DFT results

Crystal & Space group & System & Functional & Remark & Result & observed \\
\hline
NiCo$_{3}$Ge$_{3}$Si & R3 & -2.4% biaxial strain in the (10-10) plane & GGA-PBEsol & - & N(E) within ~0.2 eV of E$_{F}$ 0.415 states/eV per atom; elastic strain energy 14.99 meV/atom; average in-plane stress (tensile positive) -8.837 GPa & - \\
awaruite (Ni$_{3}$Fe) & - & - & MS2 & - & N(E) within ~0.2 eV of E$_{F}$ 0.620 states/eV per atom; average v$_{F}$ 3.837 10⁵ m/s; spin polarization around the Fermi energy -56.90 %; maximum site-projected spin moment 3.065 μ_B & ordered moment 2.97 μB (for Fe, neutron diffraction) \\
PtZn$_{7}$Ni & Fmm2 & on the lattice of PtZn7Ag & r2SCAN+rVV10 & - & N(E) within ~0.2 eV of E$_{F}$ 0.315 states/eV per atom & - \\
PtCd$_{3}$ & I4/mmm & - & r²SCAN & - & N(E) within ~0.2 eV of E$_{F}$ 0.280 states/eV per atom; average v$_{F}$ 10.57 10⁵ m/s; Voigt–Reuss–Hill shear modulus 31.13 GPa; VRH Young's modulus 85.32 GPa; C$_{11}$ 131.8 GPa; C$_{12}$ 108.4 GPa & - \\
WRuCu & I4mm & +2% biaxial strain in the (110) plane & vdW-DF-C09 & - & N(E) within ~0.2 eV of E$_{F}$ 0.942 states/eV per atom; average v$_{F}$ 2.123 10⁵ m/s & - \\
Nb$_{3}$B$_{2}$ & P4/mbm & +3% uniaxial strain along [110] & OFR2 & - & N(E) within ~0.2 eV of E$_{F}$ 0.273 states/eV per atom & - \\
Zr$_{2}$TiSe$_{3}$Te$_{3}$ & P3m1 & - & HSE06+D3(BJ) & - & N(E) within ~0.2 eV of E$_{F}$ 0.155 states/eV per atom & - \\
AgAu$_{2}$Pb & Cmc2$_{1}$ & - & r²SCAN & doubtful & N(E) within ~0.2 eV of E$_{F}$ 0.352 states/eV per atom & - \\
Heusler MnCo2Sb & Fm-3m & - & HSE & - & N(E) within ~0.2 eV of E$_{F}$ 0.212 states/eV per atom; spin polarization around the Fermi energy 37.78 %; maximum site-projected spin moment 3.879 μ_B & - \\
Pt2AgCu2In & P3m1 & - & r²SCAN & - & N(E) within ~0.2 eV of E$_{F}$ 0.325 states/eV per atom & - \\
FeSn$_{2}$ & I4/mcm & - & WC & - & N(E) within ~0.2 eV of E$_{F}$ 0.526 states/eV per atom; spin polarization around the Fermi energy -20.91 %; maximum site-projected spin moment 1.663 μ_B & ordered moment 1.64 μB (C16 (CuAl2 type), for Fe, 5 K) \\
NbVN$_{2}$ & Pmm2 & +1.5% uniaxial strain along [010] & GGA-PBEsol & - & N(E) within ~0.2 eV of E$_{F}$ 0.140 states/eV per atom; elastic strain energy 3.463 meV/atom; uniaxial normal stress (compression negative) 7.821 GPa & - \\